Computed values

crystal; space group; method; remark; result; lab value
triclinic Na₃Mn₂O₅; P1, No. 1; r2SCAN+U; -; "largest site-resolved magnetic moment 3.31 μ_B; J_s 0.78 T; lowest energy among non-FM spin configurations, referenced to FM 0.9 meV per magnetic atom"; -
orthorhombic Li₂CoS₂; I2₁2₁2₁, No. 24; DFT-r2SCAN; -; "largest site-resolved magnetic moment 2.30 μ_B; J_s 0.00 T; lowest energy among non-FM spin configurations, referenced to FM -79.2 meV per magnetic atom"; -
cubic KFeCl₄ (potassium tetrachloroferrate(III)); F4̄3m, No. 216; r2SCAN+rVV10; -; "largest site-resolved magnetic moment 3.80 μ_B; J_s 0.13 T; lowest energy among non-FM spin configurations, referenced to FM 0.0 meV per magnetic atom"; -
cubic Hf₆Co₂₃; Fm3̄m, No. 225; DFT-r2SCAN; -; "largest site-resolved magnetic moment 2.15 μ_B; J_s 1.05 T; absolute value of the spin polarization at E_F 29 %; lowest energy among non-FM spin configurations, referenced to FM 53 meV per magnetic atom"; saturation moment per atom = 0.523 μB (Th6Mn23 type)
rhombohedral LiRuF₆; R3̄, No. 148; DFT-r2SCAN; -; "largest site-resolved magnetic moment 1.62 μ_B; J_s 0.00 T; lowest energy among non-FM spin configurations, referenced to FM -3 meV per magnetic atom"; -
rhombohedral NiPuCl₆; R3̄, No. 148; r2SCAN+U; -; "largest site-resolved magnetic moment 3.86 μ_B; J_s 0.12 T"; -
orthorhombic Zn₂FeO₃; Cmc2₁, No. 36; r2SCAN+U; -; "largest site-resolved magnetic moment 3.26 μ_B; J_s 0.00 T; lowest energy among non-FM spin configurations, referenced to FM -75 meV per magnetic atom"; -
La2CrO2Cl4; P-1; r2SCAN+U; -; "largest site-resolved magnetic moment 3.02 μ_B; J_s 0.00 T; lowest energy among non-FM spin configurations, referenced to FM -5 meV per magnetic atom"; -
orthorhombic EuPdBi; Pnma, No. 62; DFT-r2SCAN; -; "largest site-resolved magnetic moment 6.81 μ_B; J_s 0.00 T; absolute value of the spin polarization at E_F 0.0 %; lowest energy among non-FM spin configurations, referenced to FM -15 meV per magnetic atom"; -
YCr4Fe8; I4/mmm; DFT-PBEsol; -; "largest site-resolved magnetic moment 1.43 μ_B; J_s 0.67 T; absolute value of the spin polarization at E_F 17 %; lowest energy among non-FM spin configurations, referenced to FM 14 meV per magnetic atom"; -
trigonal EuMg₂Sb₂; P3̄m1, No. 164; DFT-PBE; -; "largest site-resolved magnetic moment 6.87 μ_B; J_s 0.55 T; absolute value of the spin polarization at E_F 99 %; lowest energy among non-FM spin configurations, referenced to FM 1 meV per magnetic atom"; saturation moment per atom = 1.4 μB (trigonal CaAl2Si2-type, single crystal, in a saturating field, 1.8 K, isothermal magnetization up to 5.5 T)
monoclinic Mn(HCO₃)₂ (manganese(II) bicarbonate); C2/c, No. 15; r2SCAN+U+rVV10; -; "largest site-resolved magnetic moment 4.34 μ_B; J_s 0.00 T; lowest energy among non-FM spin configurations, referenced to FM -5.5 meV per magnetic atom"; -
cubic Eu₂OsH₆; Fm3̄m, No. 225; DFT-r2SCAN; -; "largest site-resolved magnetic moment 6.77 μ_B; J_s 1.55 T; lowest energy among non-FM spin configurations, referenced to FM 16 meV per magnetic atom"; -
rhombohedral La₂FeGaO₆; R3̄, No. 148; DFT-r2SCAN; -; "largest site-resolved magnetic moment 3.89 μ_B; J_s 0.00 T; lowest energy among non-FM spin configurations, referenced to FM -31 meV per magnetic atom"; -
Ru3Sn2S2; R-3m; DFT-r2SCAN; the magnetic order is undecided; "largest site-resolved magnetic moment 0.43 μ_B; J_s 0.00 T; absolute value of the spin polarization at E_F 0.0 %; lowest energy among non-FM spin configurations, referenced to FM -0.9 meV per magnetic atom"; -
tetragonal spinel cadmium manganite; -; r2SCAN+U+rVV10; -; "largest site-resolved magnetic moment 3.34 μ_B; J_s 0.00 T; lowest energy among non-FM spin configurations, referenced to FM -38 meV per magnetic atom"; -